crystal, space group, theory, formation energy [eV per atom], measured
CeNiN, P42/mmc, r2SCAN, -0.97, -
hexagonal MoBe3B2 (molybdenum beryllium boride), P6/mmm, PBEsol, -0.08, -
orthorhombic Mo2NiAl2B2 (molybdenum nickel aluminum boride), Cmmm, r2SCAN, -0.52, -
fluorite-type PdH2, -, r2SCAN, 0.05, -
Cs2CaBr4, I4/mmm, r2SCAN+rVV10, -2.19, -
monoclinic Zr-Nb-Mo-Al compound Zr2Nb2MoAl, C2/m, r2SCAN, -0.18, -
trigonal LiNbO3, -, r2SCAN+rVV10, -2.83, "formation enthalpy -1342 kJ/mol (rhombohedral, powder, 298 K, oxide melt solution calorimetry with thermochemical cycle)"
LiCa4B3N6, Im-3m, HSE06, -1.18, -
ScOF, R-3m, r2SCAN+D4, -4.06, -
trigonal SbAsP, P-3m1, r2SCAN, 0.09, -
tetragonal ordered Ga0.125Al0.875, P4/mmm, r2SCAN, 0.03, -
triclinic ordered Tl4BSe3Br0.5Cl0.5, P1, r2SCAN, -0.53, -
LiBeGe, P-6m2, PBEsol, -0.10, -
MgH3SCl3, R3m, r2SCAN, -0.99, -
tetragonal RbPd5BiS2 (rubidium palladium bismuth sulfide), P4/mmm, r2SCAN+rVV10, -0.51, -
cubic K2PdBr6, -, r2SCAN, -1.11, -
orthorhombic SiIBr, Pnma, r2SCAN+D4, -0.52, -
orthorhombic Si2ON2, Cmc21, r2SCAN+rVV10, -1.87, "formation enthalpy -888 kJ/mol (powder, 298.15 K, Knudsen-cell mass spectrometry)"
hexagonal ZrH2O, P63/mmc, vdW-DF3-opt2, -1.45, -
H20Si17O7F14, P1, r2SCAN+rVV10, -1.55, -
rhombohedral K-Tl-Pb compound K3Tl3Pb2, R-3m, r2SCAN+rVV10, -0.08, -
monoclinic ZrSnF6 (zirconium tin fluoride), P2/c, r2SCAN+rVV10, -3.48, -
tetragonal CuScOS, P4/nmm, r2SCAN, -2.09, -
LiMgGa, P-62m, r2SCAN, -0.23, -